According to r²SCAN, RbSc2Cl7 [Cmmm, orthorhombic] (-1.5% equibiaxial strain in (001)) (remark: without LO-TO splitting) has a maximum zone-center phonon frequency (no LO-TO splitting) of 322 cm⁻¹.

At the BEEF-vdW level, selenium [Cmme, orthorhombic] shows a volume per atom of 35.9 Å³/atom. As measured, Se (P21/c) has a volume of 30.13 Å³/atom (diffraction).

At the TM level, Ni5AuSn6 [R-3, rhombohedral] (at p = 12 GPa) shows a mean density of states in a window of roughly ±0.4 eV centred on EF of 0.422 states/eV per atom.

At the WC level, MgCd2Te3 [P3m1, trigonal] shows a calculated energy gap of 0.95 eV.

At the GGA-PBEsol level, beryllium peroxide [Pa-3, cubic] (+2% (001) biaxial strain, out-of-plane dimension fixed) shows an E_strain of 7.496 meV/atom and a half-trace of the in-plane stress tensor (compression negative) of 8.749 GPa.

At the r²SCAN level, CdZn3S3Te [P3m1] shows a frequency of the lowest Γ-point optical mode (negative values denote imaginary frequencies) of 27.24 cm⁻¹, a Tr(κL)/3 at 300 K of 3.125 W m-1 K-1, a κph(300 K) perpendicular to the c axis of 3.781 W m-1 K-1, a lattice thermal conductivity parallel to c (300 K) of 1.814 W m-1 K-1 and an isotopically pure lattice thermal conductivity κ_pure at 300 K, averaged over x, y and z of 3.189 W m-1 K-1.

According to GGA-PBEsol, RbKPtF6 [P312, trigonal] has a frequency of the lowest Γ-point optical mode (negative values denote imaginary frequencies) of -27.81 cm⁻¹, an average high-frequency dielectric constant of 2.055, a polarization-averaged long-wavelength refractive index of 1.434 and a ne − no of -0.030.

According to r²SCAN+SOC, Ta2MoAsP2 [Amm2, orthorhombic] has a calculated energy gap of 0.00 eV.

According to HSE, InGa3PSb2As [Pmm2, orthorhombic] has a unit-cell parameter a of 4.225 Å, a length of lattice vector b of 8.405 Å, a lattice parameter c of 5.974 Å, a density ρ of 5.271 g/cc, an average nearest-neighbour interatomic distance of 2.514 Å and a smallest first-neighbour distance of phosphorus of 2.427 Å.

According to HSE, Sc2IrNi [Cmmm, orthorhombic] has a calculated energy gap of 0.00 eV.

At the MS0 level, Ca3MgAg2 [P4/mmm] shows a formation energy from the elements of -0.23 eV/atom.

At the r²SCAN level, cubic lithium bismuthide [Fm-3m, cubic] shows a formation energy from the elements of -0.65 eV/atom. As measured, Li3Bi (Fm-3m) has a formation enthalpy of -234 kJ/mol, or -0.607 eV/atom.

According to HISS, Nd2Ni2Ga [Immm, orthorhombic] has a net spin moment of 1.20 Bohr magnetons per atom.

According to B3LYP, RbBiSe2 [R-3m] (on the lattice of RbBiS2) has a calculated minimum vertical band gap of 2.547 eV.

According to HSE, In2Ga2P3Sb [Cmm2, orthorhombic] has a volume per atom of 25.0 Å³/atom.

At the BLYP level, Sr4SnTe5 [R-3m, rhombohedral] shows a calculated minimum vertical band gap of 1.553 eV.

According to GGA-PBEsol, SrCuLaSe3 [P21/m] has a calculated energy gap of 0.58 eV.

According to HISS, MoS2 [R-3m] has a calculated energy gap of 0.00 eV.

According to GGA-PBEsol, Sr6As3I2Cl [C2/m] has an ε(0) of 16.2.

At the r²SCAN level, Pd9Al2Sn [P-3m1] (remark: doubtful: the cell and its end members may not have kept one structure) shows a mixing energy relative to Pd3Sn and Pd3Al in the Pm-3m structure of 12.27 meV/atom.

At the PET-OMAD-S (machine-learned potential) level, CdHg3ZnSe5 [Imm2, orthorhombic] shows a bulk elastic modulus of 53 GPa.

At the r²SCAN level, AgHg2GaSe2S2 [Cm] shows a volume per atom of 25.5 Å³/atom.

At the GGA-PBEsol level, In2GeI4 [C2/m, monoclinic] shows an average Ge-site bond length (6 nearest neighbors) of 2.980 Å.

According to HSEsol, MnGa [P213, cubic] (at p = 15 GPa) has a mean density of states in a window of roughly ±0.2 eV centred on EF of 0.365 states/eV per atom, a spin polarization near EF of -66.95 % and a highest spin magnetic moment among all atomic sites of 3.442 Bohr magnetons.